DFT results

Formula, Symmetry, Case, lab value, Theory, Average volume per atom [Å³/atom]
Ag2TeBr6, "R-3, no. 148", "R3-ordered, unlike-pair fraction 33%", -, rev-vdW-DF2, 27.2
iron nickel boride (Fe2NiB2), "P4/mbm, no. 127", -, -, SevenNet-0 (machine-learned potential), 8.5
barium calcium bismuth bromide (BaCaBiBr), "R-3m, no. 166", -, -, DFT-PBEsol, 38.2
C4H4N2O3, "P-1, no. 2", external pressure of 6 GPa, "C4H4N2O3 (P-1) at ambient pressure: volume = 9.08 Å³/atom (150 K, diffraction)", r²SCAN+D4, 7.4